Calculated properties

W2AlN [P63/mmc]
functional: PW91
density of states within about 0.2 eV of the Fermi level: 0.502 states/eV per atom

AlWCO [#156]
functional: LAK
volume: 12 Å³/atom

TaAs [#189]
functional: PBE
density of states within about 0.2 eV of the Fermi level: 0.371 states/eV per atom

CdZn [Fd-3m]
functional: r²SCAN
density of states within about 0.2 eV of the Fermi level: 0.335 states/eV per atom
mean Fermi velocity: 16.07 10⁵ m/s

La3CdHg2 [P-3m1]
functional: LDA
remark: doubtful: it includes the strain energy of another functional's geometry
energy of mixing from LaCd and LaHg in the Pm-3m structure: -0.508 meV/atom

wurtzite CdO
functional: LDA
volume: 16 Å³/atom
expt.: CdO (Fm-3m): volume = 12.95 Å³/atom (diffraction)

oldhamite (CaS)
functional: PBEsol
shear modulus (Hill average): 41.85 GPa
Young's modulus (Hill average): 102.4 GPa
elastic constant C11: 138.7 GPa
elastic constant C12: 23.01 GPa
elastic constant C44: 33.63 GPa
Poisson's ratio (Hill average): 0.223

PbFCl-type SrFCl
functional: HSE06@PBE
theoretical band gap: 7.3 eV